DFT results

Stillinger-Weber (force field) predicts that CdZn4Se4Te [C2] has a volume of 24.8 Å³ per atom.
PET-OMat-S (machine-learned potential) predicts that SrCaZn2Si2 [P-3m1] has a volume of 22.8 Å³ per atom.
PET-MAD-S 1.6 (machine-learned potential) gives YZrHCl [R3m] a volume of 19.5 Å³ per atom.
r²SCAN+D3(BJ)-ATM gives NbRuCu [I4mm] a volume of 14.4 Å³ per atom.
WC gives CsPS3 [Immm] a volume of 28.0 Å³ per atom.
PBEsol gives Fr2SnI4 [I4/mmm] a volume of 51.6 Å³ per atom.
GAM predicts that Co3AgPd2Sb6 [R-3] has a volume of 19.7 Å³ per atom.
EAM (force field) predicts that Fe2Co2Ni [R3m] has a volume of 11.2 Å³ per atom.
r2SCAN gives Ca12SnSi3O4 [Im-3m] a volume of 21.3 Å³ per atom.
r2SCAN gives Cu2CdGeSe2Te2 [P1] a volume of 25.8 Å³ per atom.
BEEF-vdW predicts that Y4Hf2AsP5 [C2/m] has a volume of 21.2 Å³ per atom.
MACE-MPA-0 (machine-learned potential) gives Ta2Nb [I4/mmm] a volume of 18.3 Å³ per atom.
r2SCAN predicts that Cs2MoO2S2 [C2/c] has a volume of 29.1 Å³ per atom.
r2SCAN predicts that RhO2 [Pa-3] has a volume of 9.4 Å³ per atom.
HSE06 predicts that Li2TlI2Cl [I-42m] has a volume of 31.6 Å³ per atom.
r2SCAN predicts that Ti2Pd [Fmmm] has a volume of 15.9 Å³ per atom. Experiment gives Ti2Pd (I4/mmm) a volume of 16.00 Å³/atom (diffraction).